Calculated properties

1. Be5STe4 in Imm2: PBEsol hole effective mass m_h* harmonically averaged over directions 0.343 m_0, G_VRH 44.24 GPa, Hill Young's modulus E_H 108.2 GPa, Poisson's ratio (Voigt–Reuss–Hill average) 0.223, longitudinal sound speed in the polycrystalline material 5.077 km s⁻¹
2. CSi5 in P3m1: LDA D(E) averaged from about 0.2 eV below to about 0.2 eV above E_F 0.138 states/eV per atom
3. Na2Be2AsP in C2/m: PET-MAD-S 1.6+D3(BJ) (machine-learned potential) v_t (polycrystal) 3.912 km s⁻¹, Debye temperature from elastic constants 495.9 K
4. chalcopyrite cadmium tin diphosphide: HSE12 calculated E_g (direct) 1.432 eV; vs lab value: band gap = 1.17 eV (chalcopyrite)
5. marcasite-type ruthenium dinitride: PBEsol volume 9 A^3/atom
6. Al₄CuIr₂ in R3̄m: r2SCAN D(E) averaged from about 0.2 eV below to about 0.2 eV above E_F 0.232 states/eV per atom
7. Al₃Ga₂AgMg₃ in P6̄2m: HSE06 heat of formation -0.1 eV/atom
8. copper indium ditelluride in Pmn2₁: PBEsol G_VRH 18.02 GPa, Hill Young's modulus E_H 48.16 GPa, energy relative to the I4̄2d phase 44.96 meV per atom, Poisson's ratio (Voigt–Reuss–Hill average) 0.336, longitudinal sound speed in the polycrystalline material 3.471 km s⁻¹, v_t (polycrystal) 1.724 km s⁻¹; vs lab value: CuInTe2 (I-42d): longitudinal speed of sound = 3.516 km/s (polycrystal, 295 K, ultrasonic pulse-echo), transverse speed of sound = 1.853 km/s (polycrystal, 295 K, ultrasonic pulse-echo); CuInTe2 (chalcopyrite, I-42d): Young's modulus = 64 GPa (ultrasound); CuInTe2 (I-42d): Poisson's ratio = 0.313
9. MgSrSb in I4/mmm: SevenNet-0+D3(BJ) (machine-learned potential) volume 29 A^3/atom
10. AuAl in P63/mmc: vdW-DF2 heat of formation -0.4 eV/atom; vs lab value: AuAl (phase not stated): formation enthalpy = -18.5 kcal/mol (298 K)
11. ordered Cd₀.₅Hg₀.₅S₀.₅Te₀.₅ in Cm: r2SCAN (remark: doubtful: the gap is so narrow that the bands may be inverted) electron effective mass m* 0.04 m_0
12. ordered SnS₀.₅Se₁.₅ in P1̄: rev-vdW-DF2 volume 27 A^3/atom